Computed values

monoclinic K2PtTe3 in C2/m by HSE06 → theoretical smallest direct gap 1.29 eV, theoretical band gap with SOC 0.59 eV
tetragonal ZnAl4As4Te in I-4 by HSE06 → theoretical smallest direct gap 2.53 eV
orthorhombic CsRbPdTeO5 in Pmmn by HSE06 → theoretical smallest direct gap 3.49 eV
orthorhombic Hf2B2O7 in Pnma by HSE06 → theoretical smallest direct gap 6.60 eV
tetragonal Ra4GeTe2 in I-42d by HSE06 → theoretical smallest direct gap 0.93 eV, theoretical band gap with SOC 0.89 eV
tetragonal GeS2 in P4_2/nmc by HSE06 → theoretical smallest direct gap 2.44 eV, theoretical band gap with SOC 2.26 eV; vs lab value: GeS2 (phase not stated): band gap = 3.4 eV
orthorhombic Mn5Sc2O8 in Cmmm by HSE06 → theoretical smallest direct gap 4.00 eV, mass per unit volume 4.72 g/cm³, formation energy ΔEcp relative to the most competing phases 81 meV atom⁻¹
KTaSi2O7 in P4bm by HSE06 → theoretical smallest direct gap 5.77 eV, theoretical band gap with SOC 5.65 eV
rhombohedral ScInSe2 in R-3m by HSE06 → theoretical smallest direct gap 1.45 eV, theoretical band gap with SOC 0.45 eV
rhombohedral In2Se2S in R-3m by HSE06 → theoretical smallest direct gap 1.31 eV
orthorhombic Na4TiO4 in Cmcm by PBE0 → theoretical smallest direct gap 5.58 eV, mass per unit volume 2.69 g/cm³, formation energy ΔEcp relative to the most competing phases 46 meV atom⁻¹
Pb2La2O7 in Fd-3m by HSE06 → theoretical smallest direct gap 2.20 eV, theoretical band gap with SOC 2.17 eV
trigonal Mg2Al2S5 in P-3m1 by HSE06 → theoretical smallest direct gap 3.20 eV
monoclinic CaFe5O9 in P2_1/c by r2SCAN+U → theoretical smallest direct gap 0.89 eV
monoclinic Ba2Y3Si2O9(BO3) in P2_1/m by r²SCAN → theoretical smallest direct gap 4.47 eV
triclinic LiGeSeS in P-1 by HSE06 → theoretical smallest direct gap 2.40 eV, theoretical band gap with SOC 2.39 eV
monoclinic YBi2ScO8 in C2/c by HSE06 → theoretical smallest direct gap 2.43 eV, theoretical band gap with SOC 2.45 eV
Ge6N7 in P6/m by HSE06 → theoretical smallest direct gap 2.95 eV
Zn4Sb2O9 in P-3c1 by HSE06 → theoretical smallest direct gap 3.33 eV, theoretical band gap with SOC 3.06 eV
Pd3AsS5 in P21/c by r²SCAN → theoretical smallest direct gap 0.98 eV
monoclinic OsSbP in P2_1/c by HSE06 → theoretical smallest direct gap 1.27 eV, theoretical band gap with SOC 1.01 eV
hexagonal La3ZnGaS7 in P6_3 by HSE06 → theoretical smallest direct gap 3.35 eV, theoretical band gap with SOC 3.12 eV
MgZnAl2GeTe3 in Pmm2 by HSE06 → theoretical smallest direct gap 2.03 eV, mass per unit volume 4.29 g/cm³, formation energy ΔEcp relative to the most competing phases 19 meV atom⁻¹
hexagonal CaAl3C2N in P6_3/mmc by r²SCAN → theoretical smallest direct gap 2.03 eV
monoclinic VB2O4 in C2/c by r2SCAN+U → theoretical smallest direct gap 3.69 eV
orthorhombic ordered In0.2Al0.8Sb in Imm2 by HSE06 → theoretical smallest direct gap 1.68 eV, theoretical band gap with SOC 1.40 eV
monoclinic KMg2PTe in C2/m by HSE06 → theoretical smallest direct gap 2.80 eV
NaLiNb2Te4 in P-3m1 by HSE06 → theoretical smallest direct gap 1.20 eV, theoretical band gap with SOC 0.81 eV
RbKHfO2(O2) in P-1, no spin by r²SCAN → theoretical smallest direct gap 3.96 eV
trigonal Cd2Zn2PSe2Br in P-3m1 by HSE06 → theoretical smallest direct gap 1.34 eV, theoretical band gap with SOC 1.30 eV
coesite (SiO2) by HSE06 → theoretical smallest direct gap 7.90 eV; vs lab value: SiO2 (P42/mnm): optical gap = 8.75 eV (single crystal, 290 K, optical absorption threshold)
rhombohedral PbCd2Br6 in R-3m by HSE06 → theoretical smallest direct gap 3.44 eV